Calculated properties

[r2SCAN+D4] fluorite-type Al2Cu (Fm-3m), -2% biaxial strain in the (001) plane: mean atomic volume = 15.2 A^3/atom [expt.: unstrained Al2Cu (I4/mcm): volume 14.96 Å³/atom (diffraction)]
[GGA-PBEsol] BiFeO3 (#160): mean atomic volume = 11.7 A^3/atom [expt.: BiFeO3 (R3c): volume 12.40 Å³/atom (10 K, diffraction)]
[PBE+D3(BJ)] HfPtS2Se2 (#156): mean atomic volume = 21.7 A^3/atom
[GGA-PBEsol] TiSi3O8 (C2), at 9 GPa: mean atomic volume = 11.2 A^3/atom